Simulation summary

Co5P2Y2 (space group #123) by LDA (remark: doubtful: it includes the strain energy of another functional's geometry) -> heat of formation -0.7 eV/atom
C15 Fe2Zr (space group #227) by MS-B86bl -> density of states N(E) averaged over approximately EF ± 0.2 eV 0.632 states/eV per atom, spin polarization near EF -7.47 %, maximum site-projected spin moment 2.094 μ_B [experiment: ordered moment = 2.11 μB (single crystal, for Fe, 4.2 K, polarized and unpolarized neutron diffraction)]
MoNb2S8Ti (space group #44), at 1.5 GPa by r²SCAN+rVV10 -> density of states N(E) averaged over approximately EF ± 0.4 eV 0.607 states/eV per atom
C8H7BrO2 (space group #2) by r²SCAN+D4 (remark: doubtful) -> hole effective mass (harmonic mean over directions) 3.530 m₀